Task: estimate the DFT-r2SCAN result for Mg4SnGe3N8 [No. 1].
Answer: average volume per atom 12 A^3/atom

Q: What does DFT-HSE06 give for K2LiAlH6 [Fm-3m]?
A: The average volume per atom is 12 A^3/atom.

Q: What does MACE-MPA-0 (machine-learned potential) give for Ir4Rh4Zn4AlIn3 [No. 215]?
A: The average volume per atom is 15 A^3/atom.

Task: estimate the PET-OMat-S (machine-learned potential) result for YAg2In [No. 225].
Answer: average volume per atom 21 A^3/atom
As measured, it has a volume of 20.66 Å³/atom (diffraction).

Q: What does DFT-r2SCAN give for KZrF5 [No. 71]?
A: The average volume per atom is 20 A^3/atom.
Experimentally, KZrF5 (P-1) has a volume of 13.64 Å³/atom (293 K, diffraction).

Task: estimate the Stillinger-Weber (force field) result for Zn4STe3 [P-43m].
Answer: average volume per atom 26 A^3/atom

Task: estimate the DFT-r2SCAN result for Fe5Ni6Ga [No. 12].
Answer: average volume per atom 11 A^3/atom

Task: estimate the DFT-PBEsol result for CoAlO4 [No. 65].
Answer: average volume per atom 9 A^3/atom

Task: estimate the SevenNet-l3i5 (machine-learned potential) result for Mn2Co3Si [No. 65].
Answer: average volume per atom 11 A^3/atom

Task: estimate the PET-MAD-S 1.6 (machine-learned potential) result for La8Sb2SeS5 [No. 69].
Answer: average volume per atom 28 A^3/atom

Q: What does DFT-r2SCAN give for Zr4SiGe7 [No. 8]?
A: The average volume per atom is 18 A^3/atom.

Task: estimate the PET-OMAD-S (machine-learned potential) result for CaLaY2C8 [No. 74].
Answer: average volume per atom 15 A^3/atom

Task: estimate the PET-OMat-S (machine-learned potential) result for Pt2ZnSi2 [No. 12].
Answer: average volume per atom 16 A^3/atom

Task: estimate the PET-OMat-S (machine-learned potential) result for HfCu2Al [No. 194].
Answer: average volume per atom 15 A^3/atom

Task: estimate the MACE-MPA-0 (machine-learned potential) result for SrMg5P4 [No. 164].
Answer: average volume per atom 21 A^3/atom

Task: estimate the PET-OMat-S (machine-learned potential) result for Li6Ac2As3P [No. 8].
Answer: average volume per atom 20 A^3/atom

Task: estimate the DFT-HSE06 result for BaMg2FeH8 [P-3m1].
Answer: average volume per atom 10 A^3/atom

Q: What does SevenNet-0 (machine-learned potential) give for TiCuAl5 [No. 8]?
A: The average volume per atom is 16 A^3/atom.

Q: What does DFT-r2SCAN give for Mg2Zn4Se4TeS [No. 8]?
A: The average volume per atom is 24 A^3/atom.

Task: estimate the DFT-r2SCAN result for CaMg2AsP [No. 65].
Answer: average volume per atom 22 A^3/atom

Q: What does PET-OMat-S (machine-learned potential) give for Cd3ZnSe3Te [No. 8]?
A: The average volume per atom is 30 A^3/atom.

Q: What does PET-OMat-S (machine-learned potential) give for MgIn2As2 [No. 194]?
A: The average volume per atom is 26 A^3/atom.

Task: estimate the DFT-PBEsol result for Zn4Sn3GeN8 [No. 1].
Answer: average volume per atom 13 A^3/atom

Task: estimate the DFT-r2SCAN result for Cs2UBr6 [No. 225].
Answer: average volume per atom 39 A^3/atom